First-principles data

1. ilmenite zinc metastannate: r²SCANh theoretical min. direct gap 2.893 eV; vs experimental value: band gap = 3.7 eV (powder, optical absorption)
2. AsGa₃P₂ [P3m1, #156], sheared by +5.4% between the [11̄00] and [0001] axes: PW91 theoretical min. direct gap 1.111 eV
3. Zr2GeSiO8 [I-4], +2.4% uniaxial strain along [110], other dimensions held: HSE06@PBE theoretical min. direct gap 5.968 eV
4. KO₆ScZr₂ [Amm2, #38]: PW91 theoretical min. direct gap 3.742 eV
5. Mg₃O₄Zn [Cmmm, #65], +1.5% [100] uniaxial strain: HSE06@PBE theoretical min. direct gap 4.965 eV
6. GeSiO4 [Cc], +2% biaxial strain in the (100) plane: DFT-PBEsol theoretical min. direct gap 4.339 eV
7. InO₃Sc [P6₃/mmc, #194]: DFT (LDA) theoretical min. direct gap 2.462 eV
8. anatase TiO2 [I41/amd], +3% biaxial strain in the (001) plane, other dimensions held: GW (G0W0 from PBE) theoretical min. direct gap 3.691 eV; vs experimental value: unstrained TiO2 (anatase, I41/amd): smallest direct gap = 3.5 eV
9. BiSbSeTe₂ [R3m, #160]: PBE0@PBE theoretical min. direct gap 0.239 eV
10. h-BN [P63/mmc], +0.75% biaxial strain in the (0001) plane: GW (G0W0 from PBE) theoretical min. direct gap 5.033 eV; vs experimental value: BN (hexagonal (h-BN), P63/mmc): smallest direct gap = 6.4 eV (film, 300 K, photocurrent spectroscopy)
11. sodium oxide (Na₂O) [Pnma, #62], +2% [100] uniaxial strain: DFT-PBE theoretical min. direct gap 1.778 eV
12. N₈SiTi₅ [I4̄, #82], +1% [100] uniaxial strain: DFT-PBE theoretical min. direct gap 1.276 eV